1. MgZn2Se3 (Immm): revPBE (remark: doubtful: it includes the strain energy of another functional's geometry) enthalpy of formation -0.6 eV atom⁻¹
2. WSeTe (Pm): PBEsol (remark: doubtful: it includes the strain energy of another functional's geometry) enthalpy of formation -0.2 eV atom⁻¹
3. In3GaP4 (P-43m): PBEsol (remark: doubtful: it includes the strain energy of another functional's geometry) enthalpy of formation -0.2 eV atom⁻¹
4. ZrTi2N3 (I4/mmm): PBEsol enthalpy of formation -1.9 eV atom⁻¹
5. Ti4V3MoN4 (Pmm2): PET-MAD-S 1.6 (machine-learned potential) enthalpy of formation -1.2 eV atom⁻¹
6. MgNb3 (Pm-3n): PET-OMAD-S (machine-learned potential) enthalpy of formation 0.2 eV atom⁻¹
7. Fe9Pt2Co (P4/mmm): PBEsol (remark: doubtful: it includes the strain energy of another functional's geometry) enthalpy of formation 0.0 eV atom⁻¹
8. beta-Si3N4: PBEsol (remark: doubtful) enthalpy of formation -1.2 eV atom⁻¹ [experiment: formation enthalpy = -828 kJ/mol (powder, 298.15 K, fluorine combustion calorimetry)]
9. α-PbO2-type SnO2 (Pbcn): PBE (remark: doubtful: it includes the strain energy of another functional's geometry) enthalpy of formation -1.6 eV atom⁻¹ [experiment: SnO2 (rutile, P42/mnm): formation enthalpy = -138.8 kcal/mol]
10. Zr3VC2N2 (R3m): r2SCAN enthalpy of formation -1.3 eV atom⁻¹
11. ScInN2 (P3m1): MACE-MPA-0 (machine-learned potential) enthalpy of formation -0.8 eV atom⁻¹
12. AuAgSn3 (C2): LDA (remark: doubtful: it includes the strain energy of another functional's geometry) enthalpy of formation 0.0 eV atom⁻¹
13. NaCuSe (P4/nmm): PET-OMat-S (machine-learned potential) enthalpy of formation -0.6 eV atom⁻¹
14. Ge7Si (Amm2): PBEsol enthalpy of formation 0.0 eV atom⁻¹
15. In2Ga (P-62m): rSCAN enthalpy of formation 0.1 eV atom⁻¹
16. Au4NiAgSn6 (P3m1): PBE (remark: doubtful: it includes the strain energy of another functional's geometry) enthalpy of formation -0.1 eV atom⁻¹
17. ZnCd2S2Se (P3m1): PBEsol enthalpy of formation -0.7 eV atom⁻¹
18. TiHfSi4 (F222): PBEsol enthalpy of formation -0.6 eV atom⁻¹
19. Cu2GaAlO4 (P-3m1): vdW-DF-C09 (remark: doubtful: it includes the strain energy of another functional's geometry) enthalpy of formation -1.8 eV atom⁻¹
20. RhCuAl2 (Fm-3m): optB88-vdW enthalpy of formation -0.6 eV atom⁻¹
21. Ge3Si3P8 (C2): LDA (remark: doubtful: it includes the strain energy of another functional's geometry) enthalpy of formation 0.1 eV atom⁻¹
22. NbWO4 (Cmmm): LDA (remark: doubtful: it includes the strain energy of another functional's geometry) enthalpy of formation -2.6 eV atom⁻¹
23. Ta3Ti2C3Si2 (R3m): PET-OMAD-S (machine-learned potential) enthalpy of formation -0.7 eV atom⁻¹
24. α-GeS: MACE-MPA-0 (machine-learned potential) (remark: doubtful: it includes the strain energy of another functional's geometry) enthalpy of formation -0.3 eV atom⁻¹ [experiment: formation enthalpy = -0.358 eV/atom (orthorhombic)]